Simulation summary

Formula	Symmetry	System	Functional	Remark	Result	lab value
W3SiC	Cmcm, no. 63	-	PET-OMAD-S (machine-learned potential)	-	shear modulus (Hill average) 81.52 GPa; Young's modulus (Hill average) 222.0 GPa; Poisson's ratio (Hill average) 0.362; longitudinal speed of sound in a polycrystal 4.981 km/s; transverse speed of sound in a polycrystal 2.319 km/s; elastic Debye temperature 331.0 K	-
NiCo2MoSi5	Cm, no. 8	-0.5% uniaxial strain along [001]	r2SCAN	-	lattice constant a 12.74 Å; lattice constant b 3.808 Å; lattice constant c 5.388 Å; density 5.790 g/cm³; mean distance to the nearest neighbour 2.313 Å; shortest distance from Ni to its first shell of neighbours 2.306 Å	-
anatase-type SnO2	-	-	SevenNet-0 (machine-learned potential)	-	elastic Debye temperature 360.7 K	SnO2 (rutile, P42/mnm): Debye temperature = 563 K
InMnVF6	P312	-	WC	-	largest spin moment on one atom 4.399 μB	-
L10 PdFe	-	spins up-up-down	PBEsol+SOC	-	density of states within about 0.4 eV of the Fermi level 1.345 states/eV per atom; largest spin moment on one atom 2.811 μB; largest orbital moment on one atom, in size 0.088 μB; energy relative to the parallel start 187.2 meV per Fe atom	PdFe (P4/mmm): ordered moment = 3.01 μB (for Fe, extrapolated from room temperature to 0 K, by neutron diffraction)
AuKRbAs	P2_1/m, no. 11	-	PBEsol	doubtful	hole mass (harmonic mean over directions) 1.508 m_e	-
SnCu3CdMg	P6_3mc, no. 186	-	MS0	-	volume 15.9 Å³ per atom	-
TcCsCl6	R-3m, no. 166	-	r2SCAN	-	lattice constant a 6.697 Å; lattice constant c 18.36 Å; density 3.097 g/cm³; mean distance to the nearest neighbour 2.490 Å	-
C5H3I2N	Fmm2	+1.5% uniaxial strain along [100]	HSE06+D3	-	calculated band gap 4.18 eV	-
Ru4WV5	P4/mmm, no. 123	-	MACE-MPA-0 (machine-learned potential)	-	lowest optical phonon at the zone centre (negative if imaginary) 63.36 cm⁻¹	-
ZnRu9Fe2	P4/mmm, no. 123	-	PBEsol	-	net magnetic moment 0.06 μB per atom	-
NbGdO4	C2/c, no. 15	-1% uniaxial strain along [010]	r2SCAN	-	net magnetic moment 1.17 μB per atom	-
Be4CdSe5	P3m1	-	SevenNet-0 (machine-learned potential)	-	elastic constant C44 21.16 GPa; Poisson's ratio (Hill average) 0.306; longitudinal speed of sound in a polycrystal 4.626 km/s; transverse speed of sound in a polycrystal 2.446 km/s; elastic Debye temperature 301.8 K	-
C5H5Br2N	Pca2_1, no. 29	at 1.5 GPa	r2SCAN+D3(BJ)	-	volume 12.0 Å³ per atom	C5H5Br2N (Pca21) at ambient pressure: volume = 13.58 Å³/atom (297 K, diffraction)
UNi6Ge6	P6/mmm	-	r2SCAN	-	formation energy -0.24 eV per atom	-
PbClI	Pnma, no. 62	-	LDA	doubtful: it includes the strain energy of another functional's geometry	formation energy -1.15 eV per atom	-